{"compound": "magnesium metasilicate post-perovskite", "system": "+1% uniaxial strain along [010]", "method": "r2SCAN+D4", "remark": "without LO-TO splitting", "highest phonon wavenumber at q = 0 (without LO–TO splitting) [cm-1]": 834, "experiment": "unstrained MgSiO3 (R-3): highest zone-centre phonon 802 cm⁻¹ (powder, 293 K, Raman spectroscopy)"}
{"compound": "Ti2Ba3S6", "space_group": "No. 139", "method": "DFT (r2SCAN)", "theoretical density [g/cm³]": 4.091, "⟨dNN⟩ [Å]": 2.594, "lattice parameter along the a axis [Å]": 4.786, "lattice parameter c [Å]": 24.81, "average distance from the Ti site to its 5 nearest neighbors [Å]": 2.410}
{"compound": "Ga2Pb6Ca3Sr", "space_group": "No. 160", "method": "DFT (PBEsol)", "remark": "without LO-TO splitting", "highest phonon wavenumber at q = 0 (without LO–TO splitting) [cm-1]": 154}
{"compound": "Ru2Sc3Mg", "space_group": "No. 123", "method": "DFT (r2SCAN)", "phonon-limited basal-plane resistivity at 300 K [uOhm cm]": 13.41, "phonon contribution to the c-axis resistivity at 300 K [uOhm cm]": 10.24, "electron-phonon coupling parameter": 0.239, "electronic MFP λe (T = 300 K) [nm]": 11.05}
{"compound": "AlGaSc", "space_group": "No. 51", "method": "DFT (r2SCAN)", "formation enthalpy [eV atom⁻¹]": -0.57}
{"compound": "ZnB2O4", "space_group": "C2/c", "method": "r2SCANh", "computed Eg (direct) [eV]": 6.460}
{"compound": "Zn5S2Se2Te", "space_group": "R3m", "method": "DFT (PBEsol)", "volume [Å3/atom]": 22.1}
{"compound": "SrAgP", "space_group": "P-6m2", "method": "SevenNet-0 (machine-learned potential)", "volume [Å3/atom]": 24.0, "experiment": "SrAgP (P63/mmc): volume 23.09 Å³/atom (diffraction)"}
{"compound": "Mg2Cd2Hg2TeS5", "space_group": "C2", "method": "DFT (r2SCAN)", "volume [Å3/atom]": 26.2}
{"compound": "zinc tungstate (ZnWO4)", "space_group": "No. 88", "method": "vdW-DF-cx", "formation enthalpy [eV atom⁻¹]": -2.12, "experiment": "ZnWO4 (P2/c): formation enthalpy -1231 kJ/mol, or -2.126 eV/atom (298 K, Kubaschewski's thermochemical tables)"}
{"compound": "Ta2Hf2CN3", "space_group": "No. 47", "method": "DFT (r2SCAN)", "electron-phonon coupling parameter": 1.181, "electronic MFP λe (T = 300 K) [nm]": 2.892}
{"compound": "AlZn3", "space_group": "No. 12", "system": "+2% biaxial strain in the (010) plane, other dimensions held", "method": "DFT (r2SCAN)", "computed bandgap energy [eV]": 0.00}